Calculated properties

[DFT (r2SCAN)] SrCuGe (space group P63/mmc): magnetic moment per atom = 0.00 Bohr magnetons per atom
[r2SCAN+rVV10] H₂O (space group I4₁md): volume per atom = 9.9 Å3/atom [experiment: H2O (R-3): volume = 8.32 Å³/atom (diffraction)]
[hybrid DFT (HSE06)] NaBiS₂ (space group I4₁/amd): calculated minimum direct band gap = 1.30 eV [experiment: NaBiS2 (alloy, Fm-3m): band gap = 1.4 eV (nanostructure, optical absorption)]
[hybrid DFT (HSE06)] B-Ta₂O₅: calculated minimum direct band gap = 4.94 eV [experiment: Ta2O5 (Amm2): band gap = 4.0 eV (powder, diffuse reflectance)]
[hybrid DFT (HSE06)] LaInO₃ (space group R3c): magnetic moment per atom = 0.00 Bohr magnetons per atom
[DFT (r2SCAN)] Pt₃InH (space group Pm3̄m): volume per atom = 13.6 Å3/atom
[DFT (r2SCAN)] zircon-type LuVO₄ (remark: without LO-TO splitting): maximum zone-center phonon frequency (no LO-TO splitting) = 922 1/cm [experiment: highest zone-centre phonon = 900 cm⁻¹ (single crystal, polarized micro-Raman spectroscopy)]
[DFT (r2SCAN)] YTeCl (space group P4/nmm), gap: HSE06, wavelength: 589, thickness: 500: calculated Kane energy at the minimum direct band gap = 0.00 eV
[r2SCAN, from the optical spectrum] Th₃Ru (space group C2/m): intraband plasma energy ħω_p = 3.95 eV
[DFT (r2SCAN)] KCu₂AsS₄ (space group I4̄2m): volume per atom = 20.9 Å3/atom
[DFT (r2SCAN)] BaTcRuB₂ (space group I4̄m2): magnetic moment per atom = 0.00 Bohr magnetons per atom
[DFT (r2SCAN)] Rb3AgPdO4 (space group Cmcm): theoretical density = 5.02 g/cm³, decomposition energy (negative if stable) = -22 meV atom⁻¹, crystal binding energy relative to isolated atoms = 3.32 eV per atom
[a fit to the RPA's screening (on r2SCAN's bands)] CsSbO₂ (space group C2/c): range-separation parameter of the model dielectric function = 1.22 Å⁻¹
[DFT (PBEsol)] Li2AuTe (space group Fm-3m): volume per atom = 17.6 Å3/atom
[DFT (PBEsol)] V3Si2 (space group P4/mbm): volume per atom = 12.8 Å3/atom
[DFT (r2SCAN)] Zr₃CdAl (space group Cmmm): theoretical density = 6.55 g/cm³, decomposition energy (negative if stable) = 29 meV atom⁻¹, crystal binding energy relative to isolated atoms = 4.63 eV per atom, Fermi-level density of states = 0.71 per eV per atom
[DFT (r2SCAN)] Pt₃CdGa₂ (space group P6/mmm): ρ_ph(300 K) along the most conductive axis = 4.67 μΩ·cm, ρ_max/ρ_min over crystal directions = 5.56, Ziman resistivity ρ_e-ph at T = 77 K (r²SCAN) = 2.12 μΩ·cm, temperature coefficient of resistivity (TCR) due to electron-phonon scattering at 300 K, calculated with r2SCAN = 0.35 % per K, Drude momentum relaxation time at T = 300 K calculated with r²SCAN = 13.4 fs, plasma energy ħω_p (r2SCAN) = 5.94 eV
[PBEsol, for the best-conducting or the mean polarisation] CaIn₂Te (space group I4/mmm), wavelength: 633, thickness: 10: lowest plasmon resonance energy (max-conductivity or avg. polarization) = 12.30 eV
[PET-MAD, harmonic, on a structure that the potential relaxed and DFT didn't] W₄SnB₂ (space group I4/mcm), element: Sn: single-axis rms vibrational amplitude of tin at 298 K with a machine learning interatomic potential = 0.063 Å
[DFT (PBEsol)] Ni₃Cd₂S₂ (space group R3̄m): ρ_max/ρ_min over crystal directions = 2.95, ρ_ph(300 K) along the most conductive axis = 12.39 μΩ·cm, resistivity of a square wire of width 8 nm at 300 K = 26.7 μΩ·cm, Drude relaxation time at 300 K = 22.0 fs, DFT-PBEsol intraband plasma frequency = 3.74 eV, phonon-limited electrical resistivity at 77 K from the Ziman formula = 2.58 μΩ·cm
[DFT (r2SCAN)] LuCuS₂ (space group R3m): theoretical density = 6.28 g/cm³, decomposition energy (negative if stable) = 59 meV atom⁻¹, crystal binding energy relative to isolated atoms = 5.03 eV per atom
[DFT (r2SCAN)] Pb₂GeF₈ (space group C2/m): high-frequency dielectric constant = 2.67, lowest optical phonon frequency ω_opt(Γ) = 59 1/cm, highest optical phonon frequency for q → 0 including the nonanalytic term = 687 1/cm, frequency of the softest polar mode = 71 1/cm, static birefringence = 0.96
[DFT (r2SCAN)] Na₂S₄O₆·2H₂O (space group C2): static dielectric constant κ = 4.9
[DFT (r2SCAN)] Na₂BrO(ClO₂) (space group Pm): theoretical density = 2.66 g/cm³, decomposition energy (negative if stable) = 381 meV atom⁻¹, crystal binding energy relative to isolated atoms = 2.65 eV per atom